First-principles data

| compound | space group | case | theory | remark | result | measured |
|---|---|---|---|---|---|---|
| GeBiGaS₄ | R3m, no. 160 | cell parameters taken from GeBiSbS₄ | rev-vdW-DF2 | doubtful | density of states N(E) averaged over approximately EF ± 0.2 eV 0.102 states/eV per atom | - |
| SiO₂ | C2, no. 5 | -2% biaxial strain parallel to (001) | CHGNet 0.3.0+D3(BJ) (machine-learned potential) | - | strain energy Es 4.181 meV/atom; half-trace of the in-plane stress tensor (compression negative) -1.969 GPa | - |
| GeSi9 | R3m | -0.75% biaxial strain in the (0001) plane | PET-OMAD-S (machine-learned potential) | - | volume per atom 20.0 Å^3/atom | - |
| MgTc4O8 | R-3m | - | DFT (PBE) | - | density of states N(E) averaged over approximately EF ± 0.4 eV 0.342 states/eV per atom | - |
| Sn₃Pb₂BaO₉ | P4/mmm, no. 123 | +2% biaxial strain parallel to (001) | MACE-MPA-0 (machine-learned potential) | - | volume per atom 14.6 Å^3/atom | - |
| TaTiSi₂ | R3̄m, no. 166 | - | PET-MAD-S 1.6 (machine-learned potential) | - | single-crystal elastic constant C44 113.0 GPa; Hill-averaged Poisson ratio 0.327; aggregate compressional wave velocity VP 5.433 km/s; polycrystalline transverse sound velocity 2.756 km/s; θD from the mean sound velocity 361.4 K | - |
| GaScO₃ | R3c, no. 161 | uniaxial strain ε = -1% along [0001] | GLLB-SC | doubtful | hole effective mass (harmonic mean over directions) 1.021 m_e | - |
| Al₂O₃ | R3m, no. 160 | - | MACE-MPA-0 (machine-learned potential) | - | E − E(Pna21) 77.46 meV/atom | - |
| AlLaO₃ | Imma, no. 74 | uniaxial strain ∥ [001]: +2%, transverse dimensions constant | DFT (PBEsol) | - | strain energy Es 4.606 meV/atom; stress along the uniaxial loading direction (positive for tension) 7.165 GPa | - |
| Al₂Ga₃InSb₆ | Cm, no. 8 | - | DFT (PBEsol) | doubtful: it includes the strain energy of another functional's geometry | heat of formation -0.10 eV per atom | - |
| Mg₂AsI | R3m, no. 160 | at a pressure of 2 GPa | revTPSS | - | calculated minimum direct band gap 1.095 eV | - |
| TaO2Cl | P4/mmm | - | GW (G0W0@PBE) | - | calculated minimum direct band gap 3.242 eV | - |
| NbLaBa₂O₆ | Amm2, no. 38 | - | MACE-MPA-0 (machine-learned potential) | - | heat of formation -3.03 eV per atom | - |
| NiCoPd₂Ge₂ | P6̄m2, no. 187 | - | DFT (PBEsol) | - | heat of formation -0.34 eV per atom | - |
| WS₃ | Pm3̄m, no. 221 | - | DFT (PBE) | - | density of states N(E) averaged over approximately EF ± 0.2 eV 0.654 states/eV per atom; average vF 5.173 10⁵ m/s | - |
| CdI2-type HfSe₂ | - | at a pressure of 4 GPa | B3LYP | - | calculated electronic band gap 1.21 eV | HfSe2 (P-3m1) at ambient pressure: band gap = 1.1 eV |
| Cu2NiAl | Fm-3m | - | r2SCAN+rVV10 | - | wavenumber of the lowest-lying optical phonon at the Brillouin zone centre (negative if imaginary) 182.4 cm^-1 | - |
| Al | Im-3m | at 2 GPa | BLYP | - | volume per atom 17.9 Å^3/atom | Al (Fm-3m) at ambient pressure: volume = 16.41 Å³/atom (diffraction) |
| GeSe₂ | P3̄m1, no. 164 | - | rev-vdW-DF2 | - | ρ 5.560 g/cc; mean nearest-neighbor separation 2.589 Å; lattice parameter along the a axis 3.625 Å; unit-cell edge length c 6.053 Å; d_min(Ge–any atom) 2.589 Å | GeSe2 (orthorhombic): density = 4.345 g/cm³ |
| Li2CdSiO4 | C2/m | +2.4% biaxial strain in the (001) plane, other dimensions held | HSE06@PBE | - | calculated electronic band gap 3.86 eV | - |
| B2 CuPd | Pm-3m | +1% biaxial strain in the (001) plane | MEAM (force field) | - | volume per atom 12.7 Å^3/atom | unstrained CuPd (Pm-3m): volume = 13.34 Å³/atom (diffraction) |
| MgHfSb2 | R-3m | - | DFT (PBE) | - | volume per atom 26.0 Å^3/atom | - |
| NbTi | Cmmm, no. 65 | - | DFT-LDA | doubtful: it includes the strain energy of another functional's geometry | E − E(P3m1) -140.4 meV/atom | - |
| CdGeS₂ | I4/mcm, no. 140 | - | rev-vdW-DF2 | - | lattice parameter along the a axis 8.407 Å; unit-cell edge length c 5.867 Å; ρ 3.991 g/cc; mean nearest-neighbor separation 2.449 Å; distance from germanium to the closest atom in its first coordination shell 2.288 Å; longest Ge bond length in the first coordination shell 2.288 Å | - |